[revPBE+D3] 1T-zirconium disulfide [P-3m1]: formation energy = -1.61 eV per atom [experiment: formation enthalpy = -576.9 kJ/mol, or -1.993 eV per atom (at 298 K)]
[r2SCAN-L] CoB [Pnma]: lattice constant a = 5.176 Å, lattice constant b = 3.051 Å, lattice constant c = 3.898 Å [experiment: a = 5.25, b = 3.042, c = 3.956 Å (powder X-ray diffraction, on the paper's own axes)]
[r2SCAN0] alpha-V2O5 [Pmmn]: volume = 12.7 Å³ per atom [experiment: volume = 12.80 Å³/atom (292 K, diffraction)]
[G0W0 from HSE06] sillenite Bi12GeO20, r2SCAN-optimized structure: theoretical least direct gap = 4.50 eV
[MS2] L21 Pd2ZrAl: lattice constant a = 6.403 Å [experiment: a = 6.39 Å (L2_1, polycrystal, powder XRD Rietveld)]
[r²SCAN] BaSnS2 [P21/c]: cohesive energy = 4.31 eV per atom
[MACE-MPA-0 (a learned potential that was trained on PBE), at its own relaxed structure and not DFT's] triclinic potassium tetraborate (K2B4O7) [P-1]: formation energy = -2.36 eV per atom [experiment: K2B4O7 (phase not stated): formation enthalpy = -796.9 kcal/mol (polycrystal, 298 K, solution calorimetry)]
[HSE06] corundum-type Co4Nb2O9: theoretical least direct gap = 3.42 eV
[r2SCAN+rVV10, corrected for spin-orbit coupling] tetragonal magnesium tantalate (MgTa2O6) [P4_2/mnm]: formation energy = -3.17 eV per atom
[vdW-DF-cx] CrB-type yttrium monosilicide: lattice constant a = 4.248 Å, lattice constant b = 10.486 Å, lattice constant c = 3.816 Å [experiment: a = 4.25 Å (on the paper's own axes)]
[revTPSS] L12 ZrRh3: lattice constant a = 3.911 Å [experiment: a = 3.921 Å (Cu3Au type)]
[BLYP] orthorhombic Ba2HgS5 [Pnma]: formation energy = -1.17 eV per atom
[revPBE] CsCuS6 [P-1] (remark: it relaxed far from the starting structure): lattice constant a = 8.140 Å, lattice constant b = 13.097 Å, lattice constant c = 11.648 Å, cell angle α = 75.52 degrees, cell angle β = 81.20 degrees, cell angle γ = 78.45 degrees
[PET-OMat (a learned potential that was trained on PBE), at its own relaxed structure and not DFT's] antifluorite magnesium plumbide: volume = 27.5 Å³ per atom [experiment: volume = 26.38 Å³/atom (293 K, diffraction)]
[PBE+D3] ferberite (iron tungstate) [P2/c] (remark: D3 may have made this false): lattice constant a = 4.706 Å, lattice constant b = 5.722 Å, lattice constant c = 4.971 Å, cell angle β = 89.26 degrees [experiment: a = 4.742, b = 5.722, c = 4.971 Å (synchrotron powder XRD, on the paper's own axes)]
[optB86b-vdW] CsCl-type iron monoaluminide: net magnetic moment = 0.34 μB per atom